Simulation summary

Within EAM (force field), Co3PtNi2 (space group No. 141) (-1.2% (001) biaxial strain) is found to have an E(ε) − E(0) of 1.698 meV/atom and a mean in-plane stress σ∥ (positive = tensile) of -2.081 GPa.
CsHgN3O6 (space group No. 146) (-4.5% (0001) biaxial strain) was studied in HSE06, where its lattice constant a equals 7.570 angstrom, its cell parameter along the c axis equals 10.13 angstrom, its volumetric mass density equals 4.672 g/cm³, its mean nearest-neighbour distance equals 1.520 angstrom, its smallest first-neighbour distance of cesium equals 3.084 angstrom and its maximum first-shell bond length around cesium equals 3.382 angstrom. When unstrained CsHgN3O6 (R3) is measured, a = 7.83 Å (powder X-ray diffraction).
Within r2SCAN, La2CoAg (space group No. 11) is found to have an atomic volume of 25.4 Å³ per atom.
Within HISS, C4H12I4N2 (space group P-1) is found to have a calculated band gap Eg of 3.16 eV.